DFT results

DFT (r2SCAN) predicts that In3Al2P3As2 (R3m) has a cell volume per atom of 24.6 Å³ per atom.

PET-OMAD-S (machine-learned potential) predicts that TiNbRu2 (Fm-3m) has a cell volume per atom of 14.8 Å³ per atom.

DFT (PBEsol) predicts that orthorhombic BaSi2 (+0.5% [001] uniaxial strain) has a cell volume per atom of 27.8 Å³ per atom. When unstrained BaSi2 (Pnma) is measured, the volume is 29.03 Å³/atom (diffraction).

PET-OMat-S (machine-learned potential) gives Y6In2GaP3 (C2/m, monoclinic) (+1% isotropic strain within the (010) plane) a cell volume per atom of 26.0 Å³ per atom.